DFT results

| formula | space group | case | theory | remark | top zone-centre optical mode [cm^-1] | experiment |
|---|---|---|---|---|---|---|
| ordered Sn0.75Ge0.25O2 | R-3, #148 | - | PBEsol | without LO-TO splitting | 664 | - |
| InGa4N3As2 | R3m, #160 | - | r²SCAN | without LO-TO splitting | 629 | - |
| SrCuIn2Ge | I4mm, #107 | using the SrAuIn2Ge cell parameters | PET-MAD-S 1.6 (machine-learned potential) | without LO-TO splitting | 180 | - |
| CaMgCu | I4mm, #107 | - | HSE06 | without LO-TO splitting | 240 | - |
| La2CuSi | Pmm2, #25 | - | PET-OMat-S (machine-learned potential) | without LO-TO splitting | 233 | - |
| Pt3Cu | I4/mmm, #139 | using the Co3Cu cell parameters | PBEsol | without LO-TO splitting | 381 | - |
| Ni3Ga2Ge | P-3m1, #164 | - | SevenNet-0 (machine-learned potential) | without LO-TO splitting | 211 | - |
| orthorhombic SnS | Pnma, #62 | (100) in-plane biaxial strain of +1% | r²SCAN | without LO-TO splitting | 297 | - |
| pyrite-type SnO2 | - | under +1.5% shear between [110] and [001] | HISS | without LO-TO splitting | 704 | unstrained SnO2 (rutile, P42/mnm): highest zone-centre phonon = 782 cm⁻¹ (single crystal, B2g, Raman active) |
| Al7As5Sb2 | R3m, #160 | under 3 GPa pressure | PET-OMat-S (machine-learned potential) | without LO-TO splitting | 385 | - |
| In2BP3 | I-4m2, #119 | - | PBEsol | without LO-TO splitting | 604 | - |
| CaPbSO6 | P312, #149 | - | r²SCAN | without LO-TO splitting | 713 | - |
| Pt2CuAl | I4/mmm, #139 | - | PET-OMAD-S (machine-learned potential) | without LO-TO splitting | 286 | - |
| Fr2TlScCl6 | Fm-3m, #225 | - | PBE0-1/3 | without LO-TO splitting | 291 | - |
| Au2In | Fd-3m, #227 | - | PET-OMat-S (machine-learned potential) | without LO-TO splitting | 194 | - |
| Nb2Pd | I4/mcm, #140 | using the Nb2Ni cell parameters | r²SCAN | without LO-TO splitting | 399 | - |
| Ba3Mn2O5 | Immm | - | CHGNet 0.3.0 (machine-learned potential) | not the ground state; doubtful: it relaxed to a cell whose proportions differ from the given one's by over 8%; without LO-TO splitting | 437 | - |
| Ti3GeO8 | P-4m2, #115 | - | PBEsol | without LO-TO splitting | 717 | - |
| LaCuGa2 | R-3m | - | r²SCAN | without LO-TO splitting | 206 | - |
| BaSr2Ga3Sn3H3 | R3, #146 | - | MACE-MPA-0 (machine-learned potential) | without LO-TO splitting | 1110 | - |
| cubic InN | - | (001) in-plane biaxial strain of +2.4% | r²SCAN | without LO-TO splitting | 454 | InN (F-43m): highest zone-centre phonon = 457 cm⁻¹ (film, Raman scattering) |
| LiPd2Sn | Fm-3m, #225 | - | LDA | without LO-TO splitting | 366 | - |
| Rb2LiIrBr6 | P-3m1 | +1.2% biaxial strain in the (11-20) plane | PBEsol | without LO-TO splitting | 266 | - |
| In2Ga2As3Sb | Amm2 | on the lattice of In2Ga2P3Sb | PBEsol | without LO-TO splitting | 264 | - |